Computed values

According to DFT-PBEsol, ordered PdGe0.5Si0.5 (Pmn2_1) has a volume per atom of 15.2 Å³ per atom.
According to rev-vdW-DF2, the (0001) surface of β-Si3N4 (P63/m) (7.3 Å film) has an ionization potential (IP) of 6.11 eV.
At the HSE06@PBE level, Sr2AlGaSi2H2 (Pm) shows a calculated energy band gap of 0.93 eV.
According to DFT-PBE, ordered Ga0.6Al0.4Sb (R3m) (remark: doubtful: it includes the strain energy of another functional's geometry) has a formation energy from the elements of -0.15 eV atom⁻¹.
According to DFT-PBEsol, ordered Sc0.5Al0.5N(110) surface (P4/mmm) (17.2 Å film) has a ⟨dNN⟩ of 2.098 Å, a film thickness t from the outermost nuclear positions of 15.12 Å and a separation of the closest pair of atoms of 1.976 Å.
At the HSE06@PBE level, a 2D slab of GeBiSbTe2Se2 shows a calculated energy band gap of 1.25 eV.
At the hybrid DFT (HSE06) level, perovskite RbMnF3 (Pm-3m) (remark: not the ground state) shows a largest on-site spin moment of 4.651 μB.
At the PW91 level, Mg2Cd2SnSiO8 (Imm2) (remark: doubtful: it includes the strain energy of another functional's geometry) shows a formation energy from the elements of -1.93 eV atom⁻¹.
At the PET-OMat-S (machine-learned potential) level, CoAu (P4/mmm) shows a Debye temperature ΘD from the average sound velocity of 247.8 K.
According to DFT-PBEsol, the Nb_Ti defect in h-TiAl2 (1 in 12) has a mean density of states in a window of roughly ±0.4 eV centred on EF of 0.471 states/eV per atom.
According to DFT-PBE, rhodium ditelluride(100) surface (Pnnm) (5.4 Å film) has a mean density of states in a window of roughly ±0.2 eV centred on EF of 0.776 states/eV per atom.
At the DFT-PBEsol level, the neutral V_As defect in ZnSiAsSb (R3m) (28-atom cell, from the pure elements) shows a defect formation enthalpy ΔHf of 2.06 eV.
At the DFT-PBEsol level, the neutral V_Zr defect (site 2 of 3) in HfZr5N6 (C2/m) (24-atom cell) shows a mean density of states in a window of roughly ±0.4 eV centred on EF of 0.258 states/eV per atom.
According to DFT (LDA), ordered Cd0.5Zn0.5Se(11-20) surface (P3m1) (8.1 Å film) has a ⟨dNN⟩ of 2.421 Å, a film thickness t from the outermost nuclear positions of 6.809 Å and a separation of the closest pair of atoms of 2.343 Å.
At the HSE06@PBE level, rock-salt RbH (Fm-3m) shows a calculated widest DOS gap near the Fermi level EF of 3.863 eV and a calculated highest occupied to lowest unoccupied eigenvalue gap of 3.863 eV. Experimentally, it has a band gap of 4.91 eV (powder, optical transmission).
At the MACE-MPA-0 (machine-learned potential) level, P substituting for Si (next to 4 Si) in SnSi3 (P-3m1) (1 in 24) shows a substitution energy E_sub of 0.12 eV.
According to DFT (LDA), a sheet of InGaSe2 (Pm) (2 layers) has an ionization potential (IP) of 5.66 eV.
According to DFT-PBEsol, B2 NiMn(110) surface (Pm-3m) (4.1 Å film) has a work function Φ of 4.55 eV.
At the PBE0+D3(BJ) level, a 2D slab of Sc2F3Br3 (R3) (3 layers) shows a calculated energy band gap of 3.45 eV.
According to DFT-PBE, the (11-20) surface of CaZn2Sb2 (P-3m1) (8.7 Å film) has an ionization potential (IP) of 3.93 eV.
At the MACE-MPA-0 (machine-learned potential) level, Ga4ScAlN6 (Cm) shows a Hill-averaged shear modulus GH of 84.99 GPa, a VRH Young's modulus of 215.7 GPa, a Γ-point frequency of the computational cell's topmost phonon branch of 693.9 cm-1, a mixing energy relative to Ga2AlN3 and Ga2ScN3 in the Cm structure of 6.211 meV per atom, a Poisson's ratio νH in the Hill approximation of 0.269 and a polycrystalline longitudinal sound velocity of 7.304 km s⁻¹.
At the SevenNet-l3i5 (machine-learned potential) level, SrCu2Ge2(100) surface (I4/mmm) (8.4 Å film) shows a γ_surf of 0.78 J/m².
At the MS2 level, hcp aluminium(10-10) surface (P6_3/mmc) (12.4 Å film) shows a work function Φ of 4.03 eV. Experiment gives Al (phase not stated) a work function of 4.28 eV (electrode, literature value used for barrier calculation).
At the hybrid DFT (HSE06) level, ordered Ta0.5Nb0.5Cl4 (C2) shows a calculated energy band gap of 2.07 eV.